DFT results

revPBE predicts that CoNiPI (P3m1) (on the lattice of CoNiPBr) has a density of states within about 0.2 eV of the Fermi level of 0.710 states/eV per atom, a mean Fermi velocity of 2.858 10⁵ m/s, a spin polarisation near the Fermi level of -13.84 % and a largest spin moment on one atom of 1.722 μB.
As measured, Cr (Im-3m) has a band gap of 0 eV (a metal, no gap). DFT-r2SCAN predicts that Cr (Im-3m) has a computed band gap of 0.00 eV.
SevenNet-l3i5 (machine-learned potential) gives La<sub>2</sub>LuAlO<sub>6</sub> (Cm) a lowest optical phonon at the zone centre (negative if imaginary) of -113.6 cm⁻¹.
WC predicts that TaNbO<sub>5</sub> (I4mm) (remark: doubtful) has a hole mass (harmonic mean over directions) of 1.451 m_e.
DFT-PBEsol gives TiNb<sub>3</sub>O<sub>8</sub> (Immm) (at a pressure of 8 GPa) a density of states within about 0.4 eV of the Fermi level of 0.508 states/eV per atom.
In the lab, In2Ge2O7 (C2/m) shows a volume of 12.73 Å³/atom (300 K, diffraction). MACE-MPA-0+D3(BJ) (machine-learned potential) gives monoclinic In<sub>2</sub>Ge<sub>2</sub>O<sub>7</sub> a volume of 13.2 Å³/atom.
DFT-PBEsol predicts that ScBa<sub>2</sub>Cu<sub>3</sub>O<sub>7</sub> (Pmmm) has a volume of 12.6 Å³/atom.
In the lab, NbO2 (I41/a) at ambient pressure shows a volume of 11.71 Å³/atom (diffraction). PET-OMat-S (machine-learned potential) gives rutile NbO2 (P42/mnm) (at 3 GPa) a volume of 12.1 Å³/atom.
DFT-PBE gives Sc2AuGaGe2 (Pmm2) (remark: doubtful: it includes the strain energy of another functional's geometry) an energy of formation of -0.53 eV/atom.
DFT-PBE predicts that ScIn<sub>4</sub>AlN<sub>6</sub> (Cm) has a lattice constant a of 12.78 Å, a lattice constant b of 3.484 Å, a lattice constant c of 8.254 Å, a density of 5.748 g/cm³, a mean distance to the nearest neighbour of 2.068 Å and a β of the conventional cell of 104.8 °.
DFT-PBEsol predicts that Be (P6<sub>3</sub>/mmc) has a lowest optical phonon at the zone centre (negative if imaginary) of 472.2 cm⁻¹.
MACE-MPA-0 (machine-learned potential) predicts that IrRhPd<sub>2</sub> (C2/m) (uniaxial [001] strain of -1%) has an energy relative to the unstrained cell of 1.417 meV/atom and a uniaxial stress, positive in tension of -3.101 GPa.
SevenNet-l3i5 (machine-learned potential) predicts that a sheet of AgF<sub>2</sub> has an energy of formation of -1.14 eV/atom.
PET-OMat-S (machine-learned potential) gives ordered ZnS<sub>0.8</sub>Se<sub>0.2</sub> (I-4m2) ((001) in-plane biaxial strain of +2.4%) a volume of 21.3 Å³/atom.
DFT-PBE gives LuInGa<sub>2</sub>O<sub>6</sub> (P-3m1) (same cell size and shape as ScInGa<sub>2</sub>O<sub>6</sub>) a hole mass (harmonic mean over directions) of 2.386 m_e.
DFT-PBEsol predicts that CuHgZnO<sub>3</sub> (Cm) (at a pressure of 8 GPa) has a density of 9.638 g/cm³, a mean distance to the nearest neighbour of 2.002 Å and a mean distance from the Cu site to its 4 nearest neighbours of 1.968 Å.
DFT-PBE predicts that Fe<sub>2</sub>PtPdNi<sub>8</sub> (P2/m) ((001) in-plane biaxial strain of +1%) has a density of states within about 0.4 eV of the Fermi level of 1.105 states/eV per atom, a spin polarisation near the Fermi level of -58.84 %, a largest spin moment on one atom of 2.967 μB, an energy relative to the unstrained cell of 2.252 meV/atom and a mean in-plane stress, positive in tension of 3.206 GPa.
In the lab, NiO (bunsenite, Fm-3m) shows a density of 6.898 g/cm³. r²SCAN+rVV10 gives NiO (P4/nmm) a density of 6.061 g/cm³, a mean distance to the nearest neighbour of 1.880 Å, a lattice constant a of 3.687 Å, a lattice constant c of 3.010 Å and a mean distance from the Ni site to its 4 nearest neighbours of 1.880 Å.
DFT-PBEsol gives TaTi<sub>4</sub>N<sub>5</sub> (P-6m2) a volume of 9.8 Å³/atom.
DFT (LDA) gives a sheet of GeSb<sub>2</sub>Se<sub>2</sub>Te<sub>2</sub> an energy of formation of -0.10 eV/atom.
DFT-PBEsol gives a sheet of ordered MgI<sub>1.25</sub>Br<sub>0.75</sub> (isotropic in-plane strain of +4.5%) an electron affinity of 3.01 eV.
DFT-PBEsol gives LuYO<sub>3</sub> (P3m1) ((0001) in-plane biaxial strain of -1%) an energy relative to the unstrained cell of 2.689 meV/atom and a mean in-plane stress, positive in tension of -3.267 GPa.
DFT-HSE06 gives ordered Cd<sub>0.25</sub>Mg<sub>0.75</sub>S (P4mm) a computed band gap of 1.50 eV.
DFT-PBE predicts that a sheet of VPBr (isotropic in-plane strain of -1%) (remark: doubtful) has a net moment of 0.15 μB/atom.